Calculations on LiAgClBr [P3m1, trigonal] (under biaxial strain of +3% in the (10-10) plane) with PBE+D4 yield an atomic volume of 26.4 A^3/atom.
Calculations on MnV [Pm-3m] with DFT (LDA) yield a bulk modulus B of 286 GPa.
With DFT (PBEsol), we obtain for Sn3SiO8 [P2/m] an atomic volume of 11.1 A^3/atom.
Calculations on cubic LaAlO3 [Pm-3m] (+3% uniaxial strain along [110], other dimensions held) with DFT (PBE) yield a reciprocal of the direction-averaged inverse hole effective mass of 0.936 m_e, a total energy per atom referenced to zero strain of 10.72 meV atom⁻¹ and a uniaxial stress σ (positive in tension) of 10.21 GPa.
With MACE-MPA-0 (machine-learned potential), we obtain for Pb2Mg3As2O2 [I4/mmm] an elastic stiffness coefficient c44 of 29.90 GPa.
With DFT (PBEsol), we obtain for InAgOS [R3m, rhombohedral] a formation energy per atom of -0.61 eV atom⁻¹.
Calculations on sphalerite ZnTe with r²SCAN+D3(BJ) yield a calculated E_g of 1.96 eV. Experiment gives it a band gap of 2.26 eV.
Calculations on Mn2Sb2Te5 [P-3m1, trigonal] ([1-100]–[0001] shear strain: +1.5%) with rev-vdW-DF2 yield a magnetization M of 1.08 μ_B/atom.
With DFT (PBEsol), we obtain for AuAgSn8 [C222] (+0.75% biaxial strain in the (001) plane) an atomic volume of 25.1 A^3/atom.
With DFT (PBEsol), we obtain for ZnCdMgO3 [P3m1, trigonal] (under biaxial strain of -1% in the (0001) plane) a relative change in the (0001) interplanar spacing of 0.760 %.
Calculations on B2CS [R3m, rhombohedral] (at 3 GPa) with DFT (PBEsol) yield a calculated smallest direct gap of 2.811 eV.
With revPBE, we obtain for MoN [P6_3mc, hexagonal] (remark: doubtful: it includes the strain energy of another functional's geometry) a formation energy per atom of -0.03 eV atom⁻¹. In experiments on MoN (phase not stated), the formation enthalpy is -17 kcal/mol.
With PET-OMat-S (machine-learned potential), we obtain for GeBiSbTe4 [I-4m2, tetragonal] an atomic volume of 33.5 A^3/atom.
Calculations on thiospinel Ni2CoS4 (under biaxial strain of +2.4% in the (001) plane) with DFT (r2SCAN) yield a DOS near E_F (about ±0.4 eV) of 0.530 states/eV per atom, a total energy per atom referenced to zero strain of 12.23 meV atom⁻¹ and a ⟨σ_∥⟩ (tension positive) of 5.247 GPa.
With PBE0@PBE, we obtain for SnGeSSe [Pmc2_1, orthorhombic] a calculated E_g of 1.67 eV.
Calculations on Ga3In2N5 [C2, monoclinic] with PET-MAD-S 1.6+D3(BJ) (machine-learned potential) yield a Debye temperature derived from elastic moduli of 503.6 K.
Calculations on LuScNiO4 [I4mm] with LAK (remark: doubtful: it includes the strain energy of another functional's geometry) yield a formation energy per atom of -2.75 eV atom⁻¹.
With DFT (PBE), we obtain for Al4GaInN6 [Cm, monoclinic] (under biaxial strain of -2% in the (010) plane) a longest In bond length in the first coordination shell of 2.137 Å and a relative change in the (010) interplanar spacing of 1.417 %.
With DFT (PBE), we obtain for LaCrO3 [P63/mmc] a calculated E_g of 0.00 eV. In experiments on LaCrO3 (Pnma), the band gap is 3.21 eV (powder).
With MACE-MPA-0 (machine-learned potential), we obtain for Pb2ZrBa3O9 [P4/mmm, tetragonal] an atomic volume of 16.1 A^3/atom.
With PBE0@PBE, we obtain for SnSi7C8 [Cm, monoclinic] (-4.5% uniaxial deformation along [001]) a calculated smallest direct gap of 2.957 eV.
With PET-OMat-S (machine-learned potential), we obtain for HfBa2Te4 [I4/mmm, tetragonal] a formation energy per atom of -1.28 eV atom⁻¹.
With PET-OMAD-S (machine-learned potential), we obtain for TaVN2 [P3m1] an elastic stiffness coefficient c11 of 230.0 GPa, an elastic stiffness coefficient c12 of 243.8 GPa, an elastic stiffness coefficient c13 of 227.2 GPa, an elastic stiffness coefficient c33 of 434.6 GPa and an elastic stiffness coefficient c44 of -445.2 GPa.
Calculations on Hg2SeTe [R3m] with DFT (PBE) yield an atomic volume of 34.2 A^3/atom.
With WC, we obtain for AlInSb2 [P-4m2, tetragonal] a formation energy per atom of -0.10 eV atom⁻¹.
With DFT (PBE), we obtain for Mn4CoGe3 [P-31m] a highest spin magnetic moment among all atomic sites of 3.050 μB.
Calculations on W2MoO9 [Cmmm] (-2.25% uniaxial strain along [010]) with DFT (PBEsol) yield a lattice constant a of 7.447 Å, a lattice parameter b of 12.51 Å, a c-axis lattice parameter of 3.807 Å, a mass per unit volume of 5.691 g/cm3, an average distance from each atom to its closest neighbor of 1.891 Å and a shortest bond length from W to its first coordination sphere of 1.884 Å.
With DFT (PBEsol), we obtain for PbHgLa2Si2 [Imm2, orthorhombic] a longest Si bond length in the first coordination shell of 2.640 Å.
Calculations on SnSiGe2O8 [C2/m] (C2/m order with 33% unlike pairs) with RPBE (remark: doubtful: it includes the strain energy of another functional's geometry) yield an energy difference ΔE with respect to the P-1 ordered configuration of 24.85 meV atom⁻¹.
Calculations on GaAl2As3 [I-4m2, tetragonal] (under biaxial strain of +3% in the (110) plane) with SevenNet-l3i5 (machine-learned potential) (remark: without LO-TO splitting) yield a highest optical phonon frequency at Γ of 359 cm^-1.
With DFT (PBE), we obtain for WHfO5 [Pmn2_1, orthorhombic] (remark: doubtful) a reciprocal of the direction-averaged inverse hole effective mass of 3.098 m_e.
Calculations on WTeCrO9 [P3m1, trigonal] with PET-MAD-S 1.6 (machine-learned potential) (remark: without LO-TO splitting) yield a highest optical phonon frequency at Γ of 1007 cm^-1.